First-principles data

hexagonal BaTiS3 (space group P6_3/mmc, hexagonal)
functional: r2SCAN
remark: has imaginary modes; without LO-TO splitting
highest-frequency Γ mode without LO–TO splitting: 423 cm^-1
measured: highest zone-centre phonon 380 cm⁻¹ (Raman at room temperature)